Q: What does GGA-PBE give for Cu2Cd2N in P4/mmm?
A: The V/N is 16.2 Å³ per atom.

Task: estimate the r²SCAN result for In3BP2As2 in R3m.
Answer: minimum optical phonon frequency ω_min at the Γ point (imaginary modes negative) 38.26 cm⁻¹

Q: What does GFN1-xTB (tight binding) give for a nanosheet of molybdenum(IV) sulfide (-1.6% uniaxial strain in its plane, at right angles to a shortest lattice vector)?
A: The computed lowest direct band-gap energy E_dir is 1.482 eV.

Q: What does GGA-PBE give for KBiZr2O6 in Pmm2 (+3.6% uniaxial strain along [010])?
A: The distance from Zr to its farthest first-shell neighbor is 2.313 angstrom and the avg. transverse strain εT is -1.069 %.

Q: What does GGA-PBE give for Pt5Pd3Si8 in Pm (at 4.5 GPa)?
A: The DOS within ~0.4 eV of EF is 0.247 states/eV per atom.

Task: estimate the r²SCAN result for trimanganese tellurate in R-3 (-2.25% biaxial strain in the (11-20) plane, other dimensions held) (remark: not the ground state).
Answer: magnetization M 1.50 μB/atom

Q: What does r²SCAN give for Hf5ZrN6 in P2/m (+1% biaxial strain in the (001) plane)?
A: The DOS within ~0.4 eV of EF is 0.281 states/eV per atom, the total energy per atom referenced to zero strain is 3.430 meV per atom and the avg. in-plane stress (+ = tension) is 4.879 GPa.

When AgGaS2 (I-42d) is measured, the formation enthalpy is -302.8 kJ/mol (298 K, EMF).
Task: estimate the LAK result for AGS in P-4m2 (remark: doubtful: it includes the strain energy of another functional's geometry).
Answer: E_f -0.71 eV/atom

Task: estimate the GGA-PBE result for LuPd2 in I4/mmm.
Answer: K0 110 GPa

Q: What does SevenNet-l3i5 (machine-learned potential) give for Ba2ScTaO6 in P4/mmm (+1% uniaxial strain along [100])?
A: The total energy per atom referenced to zero strain is 1.086 meV per atom and the uniaxial stress (tension positive) is 2.372 GPa.

Task: estimate the GGA-PBE result for BaFe2Al2 in C2/c.
Answer: magnetization M 0.00 μB/atom

In experiments on CoSi2 (Fm-3m) at ambient pressure, the volume is 12.87 Å³/atom (diffraction).
Task: estimate the r²SCAN result for fluorite-type cobalt disilicide (at 12 GPa).
Answer: V/N 11.9 Å³ per atom